PBE0@PBE gives a (110)-oriented zinc telluride surface (slab thickness = 17.3 Å) an ionization potential (IP) of 6.02 eV. In experiments on it, the ionisation energy is 5.75 eV ((110) face).
GGA-PBEsol gives the (100) surface of orthorhombic LaInO3 (space group Pnma) (8.9 Å film) a surface energy per unit area of 1.08 J/m².
PBE+D3(BJ) gives W3MoS8 (tungsten molybdenum sulfide) (space group Imm2) a lattice parameter a of 3.153 Å, a lattice parameter b of 24.23 Å and a c of 5.461 Å.
PW91 gives ZrTi2V2N5 (zirconium titanium vanadium nitride) (space group Immm) a mean density of states in a window of roughly ±0.4 eV centred on EF of 0.621 states/eV per atom.
GGA-PBEsol gives ZrTiSi2O8 (space group P-4m2) an E_f of -3.01 eV atom⁻¹.
r²SCAN predicts that CaMgFeH6 (space group F-43m) has a lattice parameter a of 6.685 Å.
revPBE+D3(BJ) predicts that a sheet of Bi2S3Sb2SeTe2 (space group Cm) (2-layer slab) has a calculated bandgap energy of 0.39 eV.
GGA-PBEsol gives a (010)-oriented GeMoSi3W surface (space group Amm2) (slab thickness = 6.9 Å) (remark: doubtful) a mean density of states in a window of roughly ±0.2 eV centred on EF of 0.677 states/eV per atom.
HSE06+D3(BJ) predicts that a (0001)-oriented A-type gadolinium sesquioxide surface (slab thickness = 17.5 Å) has a calculated bandgap energy of 5.25 eV. As measured, bulk Gd2O3 (Ia-3) has a band gap of 5.2 eV.
PET-OMat-S (machine-learned potential) predicts that PdNiGe2 (space group Pmn21) has a V/N of 15.2 Å3/atom.
GGA-PBEsol gives a sheet of BiSb3Se2Te4 an ionization potential (IP) of 5.07 eV.
PET-OMat-S (machine-learned potential) gives a neutral bismuth vacancy in BiSbTe3 (space group C2/m) (pure-element reservoirs, 30-atom supercell) (remark: doubtful: it includes the strain energy of another functional's geometry) a defect formation energy of 1.39 eV.
PBE+D3(BJ) gives Ga4SSe3 (space group P3m1) (-2.4% biaxial strain in the (0001) plane) a calculated widest band gap in the vicinity of the Fermi level of 1.383 eV and a calculated E_LUMO − E_HOMO of 1.383 eV.
AM05 predicts that a sheet of Re2CrMoO12 (rhenium chromium molybdenum oxide) (remark: doubtful: differences from other cells or methods may come from unequal k-meshes, smearings or other settings) has a maximum spin magnetic moment on a single atom of 0.408 μ_B.
SevenNet-l3i5 (machine-learned potential) predicts that boron at the zinc position in ScZnInO4 (scandium zinc indium oxide) (space group R3m) (1 of 4 replaced) has a ΔE_sub of -0.57 eV.
WC gives C2SiW (space group P3m1) a mean density of states in a window of roughly ±0.4 eV centred on EF of 0.389 states/eV per atom.
rVV10 gives a sheet of FeMnSSe (space group Pmm2) (2-layer slab) a calculated bandgap energy of 0.00 eV.
PET-OMat-S (machine-learned potential) gives a (110)-oriented half-Heusler FeSbTa surface (slab thickness = 4.2 Å) a surface energy per unit area of 1.77 J/m².
PET-OMat-S (machine-learned potential) gives Mg2Cd2TeSe3 (space group C2) a bulk modulus B of 42 GPa.
GGA-PBEsol gives a (10-10) film of potassium hexafluororhodate(IV) (~10 Å thick, outermost K replaced by Cs) a work function of 4.41 eV.
GGA-PBE predicts that Pd2S3Te (space group P2_1) has a lattice parameter a of 6.121 Å, a lattice parameter b of 6.041 Å, a c of 6.225 Å, a crystal density of 6.340 g/cm³, a mean distance to the closest neighbouring atom of 2.448 Å and a conventional unit-cell parameter β of 96.50 deg.
GGA-PBEsol predicts that β-gallium sesquioxide (space group C2/m) has a V/N of 10.6 Å3/atom. Experiment gives it a volume of 10.44 Å³/atom (273 K, diffraction).
GGA-PBEsol gives a (0001)-oriented C40 vanadium disilicide surface (space group P6_422) (slab thickness = 10.5 Å) a work function of 4.19 eV. In experiments on VSi2 (P6222), the work function is 3.2 eV (298 K).
GGA-PBE gives a neutral palladium vacancy in L12 Pd3Pt (32-atom simulation cell, Pt-rich chemical potentials) a defect formation energy of 1.08 eV.
r²SCAN gives Au4Cu (space group R-3m) a mean density of states in a window of roughly ±0.2 eV centred on EF of 0.274 states/eV per atom.
LDA gives CoNiSi4 (cobalt nickel silicide) (space group I4_1/amd) a mean density of states in a window of roughly ±0.4 eV centred on EF of 0.183 states/eV per atom.
HSE06@PBE predicts that the (010) surface of RbAuBr3 (space group C2/m) (11.2 Å film) has a calculated minimum vertical band gap of 1.766 eV.
PBE+D3(BJ) gives a sheet of 4H-SnS2 (space group P63mc) (3 layers) an ionization potential (IP) of 6.65 eV. Experiment gives SnS2 (P-3m1) an ionisation energy of 6.44 eV (single crystal, 300 K, slight surface contamination, possible band bending, XPS).
HSE06@PBE predicts that a (110)-oriented SiSn surface (space group F-43m) (H-passivated thin film, t = 4.3 Å) has an ionization potential (IP) of 5.34 eV.
MACE-MPA-0 (machine-learned potential) predicts that LuLaB8 (space group Pmc21) has a V/N of 10.5 Å3/atom.
r²SCAN gives the (100) surface of Cd5S2Se2Te (space group I-4m2) (4.3 Å film) an ionization potential (IP) of 5.58 eV.
HSE gives YScInN3 (yttrium scandium indium nitride) (space group Imm2) a calculated minimum vertical band gap of 2.681 eV.